crystal, symmetry, system, method, remark, result, experimental value
CaZn2PSb, #156, -, GGA-PBEsol, -, crystallographic density D_x 4.977 g cm⁻³; mean distance to the closest neighbouring atom 2.598 Å; lattice constant a 4.197 Å; lattice parameter c 7.076 Å; average distance from the Zn site to its first coordination shell 2.549 Å, -
WZ InAs, -, -, LDA, -, crystallographic density D_x 5.758 g cm⁻³; mean distance to the closest neighbouring atom 2.608 Å; lattice constant a 4.252 Å; lattice parameter c 6.991 Å; average As-site bond length (4 nearest neighbors) 2.610 Å, "a = 4.274 Å (wurtzite); InAs (zincblende, F-43m): density 5.7 g/cm³ (298 K)"
Ta3CrVC5, R3m, -, GGA-PBE, -, crystallographic density D_x 11.34 g cm⁻³; mean distance to the closest neighbouring atom 2.167 Å; lattice constant a 3.109 Å; lattice parameter c 37.06 Å; average Cr-site bond length (6 nearest neighbors) 2.112 Å, -
cubic SrVO3, Pm-3m, +1.2% biaxial strain in the (110) plane, GGA-PBEsol, -, crystallographic density D_x 5.490 g cm⁻³; mean distance to the closest neighbouring atom 2.068 Å; shortest O nearest-neighbour distance 1.912 Å; d_max from O to its first coordination shell 1.930 Å; lattice strain perpendicular to the (110) planes -0.771 %, -
MgZnSSe, P3m1, -, r²SCAN, -, crystallographic density D_x 3.675 g cm⁻³; mean distance to the closest neighbouring atom 2.417 Å; lattice constant a 3.999 Å; lattice parameter c 13.10 Å; average Mg-site bond length (4 nearest neighbors) 2.483 Å, -
body-centered cubic V, -, -, GGA-PBE, -, crystallographic density D_x 6.249 g cm⁻³; mean distance to the closest neighbouring atom 2.600 Å; lattice constant a 3.003 Å; average V-site bond length (8 nearest neighbors) 2.600 Å, "density 6 g/cm³ (298 K), a = 3.02 Å (cubic)"
MgSn2O5, #63, -, GGA-PBEsol, -, crystallographic density D_x 5.412 g cm⁻³; mean distance to the closest neighbouring atom 2.022 Å; lattice constant a 3.955 Å; cell length b 10.37 Å; lattice parameter c 10.22 Å; average Sn-site bond length (6 nearest neighbors) 2.087 Å, -
LiSnO3, #99, -, GGA-PBEsol, -, crystallographic density D_x 4.334 g cm⁻³; mean distance to the closest neighbouring atom 2.033 Å; lattice constant a 4.048 Å; lattice parameter c 4.060 Å; average Li-site bond length (8 nearest neighbors) 2.531 Å, -
Sr2MnVO6, #123, -, GGA-PBE, -, crystallographic density D_x 5.446 g cm⁻³; mean distance to the closest neighbouring atom 2.070 Å; lattice constant a 3.880 Å; lattice parameter c 7.638 Å; average Sr-site bond length (12 nearest neighbors) 2.730 Å, -
Sn3S2Se, #71, -, GGA-PBEsol, -, crystallographic density D_x 5.635 g cm⁻³; mean distance to the closest neighbouring atom 2.876 Å; lattice constant a 4.106 Å; cell length b 5.820 Å; lattice parameter c 12.31 Å; average Sn-site bond length (6 nearest neighbors) 2.906 Å, -
ordered KGeBr1.5I1.5, #8, -, GGA-PBEsol, -, crystallographic density D_x 3.738 g cm⁻³; mean distance to the closest neighbouring atom 2.826 Å; lattice constant a 8.126 Å; cell length b 8.065 Å; lattice parameter c 11.47 Å; conventional unit-cell parameter β 93.76 °, -
VSi2C3, #156, -, GGA-PBE, -, crystallographic density D_x 3.640 g cm⁻³; mean distance to the closest neighbouring atom 1.908 Å; lattice constant a 3.119 Å; lattice parameter c 15.50 Å; average V-site bond length (4 nearest neighbors) 1.949 Å, -
Hg4SSeTe2, P3m1, -, GGA-PBE, -, crystallographic density D_x 7.396 g cm⁻³; mean distance to the closest neighbouring atom 2.732 Å; lattice constant a 4.524 Å; lattice parameter c 14.80 Å; average Hg-site bond length (4 nearest neighbors) 2.776 Å, -
In5AlN6, #8, -, GGA-PBE, -, crystallographic density D_x 6.290 g cm⁻³; mean distance to the closest neighbouring atom 2.084 Å; lattice constant a 12.89 Å; cell length b 3.494 Å; lattice parameter c 8.307 Å; conventional unit-cell parameter β 104.9 °, -
AlCu, #166, -, GGA-PBE, -, crystallographic density D_x 5.447 g cm⁻³; mean distance to the closest neighbouring atom 2.610 Å; lattice constant a 2.784 Å; lattice parameter c 12.34 Å; minimum Cu–neighbor distance d_min 2.610 Å, "AlCu (η, C2/m): density 5.31 g/cm³"
NiFe2S4, Fd-3m, -, GGA-PBEsol, -, crystallographic density D_x 5.038 g cm⁻³; mean distance to the closest neighbouring atom 2.154 Å; lattice constant a 9.234 Å; average Fe-site bond length (6 nearest neighbors) 2.241 Å, -
CdSrCrBiSe6, #216, -, GGA-PBE, -, crystallographic density D_x 5.463 g cm⁻³; mean distance to the closest neighbouring atom 2.721 Å; lattice constant a 10.44 Å; average Cd-site bond length (12 nearest neighbors) 3.694 Å, -
Hf3Nb3SnSb, #146, -, GGA-PBEsol, -, crystallographic density D_x 11.29 g cm⁻³; mean distance to the closest neighbouring atom 2.761 Å; lattice constant a 7.644 Å; lattice parameter c 9.195 Å; average Hf-site bond length (14 nearest neighbors) 3.126 Å, -
NaScSe2, #166, -, GGA-PBEsol, -, crystallographic density D_x 4.181 g cm⁻³; mean distance to the closest neighbouring atom 2.764 Å; lattice constant a 3.883 Å; lattice parameter c 20.61 Å; average Sc-site bond length (6 nearest neighbors) 2.699 Å, "a = 3.919 Å (single crystal, single-crystal XRD)"
NaI, #225, (110) in-plane biaxial strain of +2.4%, GGA-PBEsol, -, crystallographic density D_x 3.701 g cm⁻³; mean distance to the closest neighbouring atom 3.207 Å; shortest Na nearest-neighbour distance 3.207 Å; d_max from Na to its first coordination shell 3.273 Å; lattice strain perpendicular to the (110) planes -1.774 %, "unstrained NaI (NaCl type, Fm-3m): density 3.667 g/cm³ (293 K, X-ray)"
monoclinic K2SnCl6, -, -, GGA-PBEsol, -, crystallographic density D_x 2.725 g cm⁻³; mean distance to the closest neighbouring atom 2.604 Å; lattice constant a 7.012 Å; cell length b 7.189 Å; lattice parameter c 12.08 Å; conventional unit-cell parameter β 125.0 °, "a = 6.983, b = 7.012 Å (40 K, neutron powder diffraction, on the paper's own axes); K2SnCl6 (cubic, Fm-3m): density 2.71 g/cm³"
Mg2SiO4, #227, -0.8% uniaxial deformation along [110], GGA-PBEsol, -, crystallographic density D_x 3.562 g cm⁻³; mean distance to the closest neighbouring atom 1.782 Å; shortest Mg nearest-neighbour distance 2.055 Å; d_max from Mg to its first coordination shell 2.069 Å; average Poisson strain 0.183 %, "unstrained Mg2SiO4 (ringwoodite (γ, spinel), Fd-3m): density 3.55 g/cm³"
TiTaAl2, #123, -, GGA-PBEsol, -, crystallographic density D_x 7.334 g cm⁻³; mean distance to the closest neighbouring atom 2.803 Å; lattice constant a 3.964 Å; lattice parameter c 4.073 Å; average Al-site bond length (12 nearest neighbors) 2.829 Å, -
Cr2As, #129, -, GGA-PBEsol, doubtful, crystallographic density D_x 7.753 g cm⁻³; mean distance to the closest neighbouring atom 2.431 Å; lattice constant a 3.507 Å; lattice parameter c 6.232 Å; average distance from the Cr site to its first coordination shell 2.568 Å, "density 7.04 g/cm³ (tetragonal, 298 K), a = 3.61, c = 6.33 Å (tetragonal)"